Calculated properties

1. tetragonal TcO2 in P42/mnm, tetragonal: r2SCAN (remark: doubtful: it includes the strain energy of another functional's geometry) ΔE relative to P21/c 60.65 meV per atom
2. SnSi3Ge4 in R3m, -1.5% biaxial strain in the (0001) plane: GFN1-xTB (tight binding) N(E) within ~0.2 eV of EF 0.075 states/eV per atom, strain energy per atom 4.898 meV per atom, mean in-plane stress (negative in compression) -2.087 GPa
3. trigonal CdPbSe2 in P3m1, trigonal: LDA direction-averaged hole mass mh (harmonic mean) 0.714 m0
4. Nb3Zr2N5 in R-3m: MACE-MPA-0 (machine-learned potential) mean atomic volume 11.5 Å3/atom
5. TiHfSe2Te2, freestanding sheet, at the lattice parameters of HfZrSe2Te2: AM05 vacuum work function 4.91 eV
6. monoclinic Mg2GeSnO6 in Cc, monoclinic, (100) in-plane biaxial strain of +1.5%: HSE06 computed bandgap energy 3.82 eV
7. monoclinic GaIn5As6 in Cm, monoclinic: PET-MAD-S 1.6 (machine-learned potential) mean atomic volume 27.4 Å3/atom
8. SC16 GaAs in Pa-3, cubic, (111) in-plane biaxial strain of -1.5%: LDA mean atomic volume 20.0 Å3/atom [experiment: unstrained GaAs (F-43m): volume 22.59 Å³/atom (diffraction)]
9. tetragonal InCuO2 in P4mm, tetragonal: PBEsol a 3.936 Å, length of lattice vector c 3.112 Å, D_calc 7.244 g/cc, mean nearest-neighbor separation 2.055 Å
10. Sn2SSe3, sheet: rev-vdW-DF2 direction-averaged hole mass mh (harmonic mean) 0.408 m0
11. HfSeTe in P3m1: PBE+D3(BJ) elastic modulus C13 11.34 GPa, elastic modulus C33 47.78 GPa, elastic modulus C44 16.17 GPa, Poisson's ratio (Voigt–Reuss–Hill average) 0.201
12. trigonal BiMn2Br in P3m1, trigonal: PET-OMat-S (machine-learned potential) (remark: doubtful: it relaxed to a cell whose proportions differ from the given one's by over 8%; without LO-TO splitting) highest-frequency Γ mode without LO–TO splitting 138 cm-1
13. TlGaSTe in Pm: PET-OMat-S (machine-learned potential) (remark: doubtful: it relaxed to a cell whose proportions differ from the given one's by over 8%) B0 14 GPa
14. Ba2LaMn2O7 in I4/mmm: PBE+U net magnetic moment μ 0.58 μ_B/atom
15. TiN in Fm-3m, on the lattice of ZrN: optB88-vdW B0 83 GPa [experiment: unstrained TiN (rock-salt, Fm-3m): bulk modulus 318 GPa]
16. Nb3AsP2 in Cm, Cm order with 42% unlike pairs: PBEsol D_calc 7.158 g/cc, mean nearest-neighbor separation 2.528 Å, a 11.88 Å, cell length b 3.372 Å, length of lattice vector c 10.03 Å, β (conventional cell) 106.3 degrees
17. PbZrO3 in I4/m: PBEsol computed bandgap energy 2.33 eV
18. monoclinic SnMgGe2N4 in Cm, monoclinic, under 20 GPa pressure: r2SCAN mean atomic volume 11.7 Å3/atom
19. orthorhombic RuSc3C4 in Immm, orthorhombic, (001) in-plane biaxial strain of -2%: PBEsol a 3.217 Å, cell length b 4.375 Å, length of lattice vector c 12.41 Å, D_calc 5.398 g/cc, mean nearest-neighbor separation 1.857 Å, shortest C–X distance (X in the first shell) 1.418 Å [experiment: RuSc3C4 (Immm): a = 3.311, b = 4.489, c = 12.385 Å (293 K, diffraction, on the paper's own axes)]
20. rhombohedral SrBaO2 in R-3m, rhombohedral, (11-20) in-plane biaxial strain of -2.4%: AM05 mean atomic volume 18.5 Å3/atom
21. rhombohedral Sc2Te3 in R-3m, rhombohedral: PBE+D3(BJ) B0 34 GPa
22. hexagonal Na6SiO in P-6m2, hexagonal: PBE E_form -0.19 eV per atom
23. monoclinic GeCO4 in Cc, monoclinic, at the lattice parameters of SnCO4: HSE06@PBE computed bandgap energy 4.43 eV
24. TaW2 in Fmmm, +1.5% biaxial strain in the (001) plane: SevenNet-0 (machine-learned potential) lowest zone-center optical phonon frequency (negative if imaginary) 62.18 cm-1